According to PBE, AlB2-type B2Hf in P6/mmm (+1.5% uniaxial strain parallel to [0001]) (remark: without LO-TO splitting) has a highest zone-center phonon of 816 cm⁻¹.
At the PBEsol level, BiPd in P6_3/mmc (remark: without LO-TO splitting) shows a highest zone-center phonon of 190 cm⁻¹.
According to MACE-MPA-0 (machine-learned potential), PbSn4S5 in I4/mmm (remark: without LO-TO splitting) has a highest zone-center phonon of 242 cm⁻¹.
At the CHGNet 0.3.0 (machine-learned potential) level, YBaCuMnO5 in P4mm (remark: without LO-TO splitting) shows a highest zone-center phonon of 453 cm⁻¹.
At the PBE level, cubic double perovskite Ba2NbO6Y ((110) biaxial strain, ε = -0.75%) (remark: without LO-TO splitting) shows a highest zone-center phonon of 786 cm⁻¹. When unstrained Ba2NbO6Y (Fm-3m) is measured, the highest zone-centre phonon is 806 cm⁻¹ (powder, Raman).
At the PBE+D3(BJ) level, O2PbSn in P4/nmm ((001) biaxial strain, ε = +1.6%) (remark: without LO-TO splitting) shows a highest zone-center phonon of 465 cm⁻¹.
According to PET-MAD-S 1.6 (machine-learned potential), InGaAs2 in P3m1 (+0.75% biaxial strain in the (11-20) plane) (remark: without LO-TO splitting) has a highest zone-center phonon of 238 cm⁻¹.
At the PBEsol level, O4TiZr in I-4m2 ((001) biaxial strain, ε_∥ = -3%, ε_⊥ = 0) (remark: without LO-TO splitting) shows a highest zone-center phonon of 751 cm⁻¹. When unstrained O4TiZr (zirconium titanate, Zr/Ti disordered, Pbcn) is measured, the highest zone-centre phonon is 790 cm⁻¹ (powder, Raman spectroscopy).
According to PBEsol, BrPb2Sb in P3m1 (remark: without LO-TO splitting) has a highest zone-center phonon of 119 cm⁻¹.
At the PBEsol level, Al2PSb in R3m ((11-20) biaxial strain, ε_∥ = -2.4%, ε_⊥ = 0) (remark: without LO-TO splitting) shows a highest zone-center phonon of 441 cm⁻¹.
At the PET-OMat-S (machine-learned potential) level, TiCr3N4 in Pm-3m (remark: without LO-TO splitting) shows a highest zone-center phonon of 524 cm⁻¹.
At the PET-MAD-S 1.6 (machine-learned potential) level, In2Li2S3Se in C2 (remark: without LO-TO splitting) shows a highest zone-center phonon of 370 cm⁻¹.
At the PET-OMat-S (machine-learned potential) level, FeMn4Ni5 in P4/mmm (remark: without LO-TO splitting) shows a highest zone-center phonon of 256 cm⁻¹.
At the PET-OMat-S (machine-learned potential) level, Ru2Ni2CuAl5 in P2/m (remark: without LO-TO splitting) shows a highest zone-center phonon of 396 cm⁻¹.
According to PBEsol, Pb2SSe in P-4m2 (remark: without LO-TO splitting) has a highest zone-center phonon of 197 cm⁻¹.
According to PBEsol, Cu2O in Pn-3m ((001) biaxial strain, ε_∥ = +2.4%, ε_⊥ = 0) (remark: without LO-TO splitting) has a highest zone-center phonon of 611 cm⁻¹. In experiments on unstrained Cu2O (cuprite, Pn-3m), the highest zone-centre phonon is 605 cm⁻¹ (single crystal, infrared reflectance with Kramers-Kronig transformation).